| Formula | Space group | System | Functional | Remark | Result | observed |
|---|---|---|---|---|---|---|
| CaPr2Te4 | I-42d | - | the Wannier-Mott model (on r2SCAN's masses and permittivity) | by the Wannier-Mott model; 4f levels left out | calculated exciton binding energy included in the optical gap 0.03 eV | - |
| Ca2In2O5 | Pnma | - | HSE06 hybrid DFT | - | Nv*K* (electrons, HSE06) 1; smallest principal electron effective mass (HSE06) 0.36 m₀; HSE06 electron effective mass along the heaviest direction 0.40 m₀; smallest HSE06-calculated vertical energy difference between the electron band and the next band near the CB edge 0.72 eV; assured electron complexity factor (HSE06) 1; assured HSE06 electron DOS effective mass 0.37 m₀ | - |
| ullmannite-type IrSbSe(100) | P2_13 | - | the study of adsorption in HSE06 (starting from r2SCAN+rVV10's structures) | - | HSE06 adsorption energy of CO -2.22 eV | - |
| PrPt4In(110) | F-43m | - | r2SCAN meta-GGA | - | γ_surf 1.34 J/m2 | - |
| In4BiTe2 | I41/amd | - | HSE06 hybrid DFT | - | calculated E_gap 0.00 eV | - |
| KSn3As3(001) | Pnma | - | RPBE | - | non-dissociative CO2 adsorption energy with the RPBE functional -0.14 eV | - |
| paratellurite (tellurium dioxide) | - | indium at the tellurium position (In_Te) | r2SCAN, against HSE06's band edges | - | depth of the donor charge transition level from the CBM 3.37 eV; acceptor level above the VBM 0.78 eV; deepest defect transition level, from the nearer of the VBM and CBM 0.78 eV; defect emission peak energy 2.25 eV; classical energy barrier to non-radiative capture at the defect 1.15 eV | - |
| Ni5Rh6 | P-1 | - | r2SCAN+rVV10 | - | formation energy per atom 0.04 eV per atom | - |
| Sr3AsP2(10-11) | P-62m | - | r2SCAN meta-GGA | may be polar | γ_surf 0.78 J/m2 | - |
| Mo3NiB3(001) | Cmcm | without spin polarization | r2SCAN meta-GGA | - | γ_surf 3.35 J/m2 | - |
| CaThRh4 | F-43m | - | r2SCAN meta-GGA | - | magnetization M 0.00 μB per atom | - |
| Pb4TiO10 | P-1 | - | r2SCAN meta-GGA | - | magnetization M 0.00 μB per atom | - |
| YInS3 | Cmc2_1 | neutral sulfur-site vacancy (V_S), S-rich growth conditions | HSE06+D3 | - | E_f 2.51 eV | - |
| Ba2GdO4 | I4/mmm | - | r2SCAN meta-GGA | - | bulk modulus B0 89 GPa | - |
| PtSnS | P2_13 | - | HSE06 hybrid DFT | - | calculated E_gap 1.15 eV | - |
| pyrochlore Y2Hf2O7 | Fd-3m | - | r2SCAN meta-GGA | - | hole polaron level depth (ε_pol − E_VBM) 1.84 eV; EST (hole) 0.587 eV | - |
| Ruddlesden–Popper Sr3Ti2O7 | I4/mmm | - | r2SCAN+U | - | cell volume per atom 12.9 Å³ per atom | volume 12.92 Å³/atom (diffraction) |
| LiCuSnO4 | C2/m | - | r2SCAN meta-GGA | - | shear modulus 59 GPa; E-modulus 149 GPa | - |
| Ti3GaC4 | Pm-3m | - | r2SCAN meta-GGA | - | magnetization M 0.00 μB per atom | - |
| Hf3TiV8(20-1) | Cm | - | the study of adsorption in HSE06 (starting from r2SCAN's structures) | - | hydrogen adsorption energy calculated with the HSE06 hybrid functional -1.04 eV | - |
| Ti12Ga8PN3 | R32 | without spin polarization | r2SCAN meta-GGA | - | D_calc 5.95 g cm⁻³; atomisation energy per atom 4.97 eV per atom; total density of states (TDOS) at EF 0.656 per eV per atom | - |
| LaMo2SbO9 | C2/c | Ni on Sb's site | the study of a defect (r2SCAN, against HSE06's band edges) | - | defect formation energy E_f (EF at midgap, most favorable chemical potentials) 1.78 eV | - |
| Pb3(BO3)2 | C2/m | - | r2SCAN+rVV10 | - | bulk modulus B0 46 GPa | - |
| PbSc16Ge15O56 | R-3m | - | r2SCAN meta-GGA | - | formation energy per atom -2.72 eV per atom | - |